Simulation summary

BaCuO2 in P4/mmm / r2SCAN+U / maximum on-site magnetic moment: 0.52 Bohr magnetons / magnetization: 0.00 T / energy of the lowest non-ferromagnetic order relative to the ferromagnetic state: -104.7 meV per magnetic atom
nitratine (NaNO$_{3}$) / HSE06 / theoretical smallest valence-to-conduction band separation at the same k-point: 5.47 eV
orthorhombic AlScN$_{2}$(100) surface in Pna2$_{1}$ / band alignment in G0W0 (on r2SCAN's bands) / G₀W₀ ionization energy (IE) of the lowest-energy facet: 5.64 eV / electron affinity χ at the G_0W_0 level: 0.89 eV
Sc2AsP in R-3m, (10-14) surface / r²SCAN / E$_{surf}$: 0.78 J m⁻²
orthorhombic SnSO$_{4}$ in Cmcm / r²SCAN / volume per atom: 15.0 Å³/atom; vs experiment: SnSO4 (Pnma): volume = 13.87 Å³/atom (diffraction)
orthorhombic GaInTe$_{2}$ in Pbca / r²SCAN / compression modulus: 16 GPa
TiPt2 in Immm / r²SCAN / magnetization M: 0.00 μ_B/atom
CaC2-type BaO$_{2}$ / r²SCAN / magnetization M: 0.00 μ_B/atom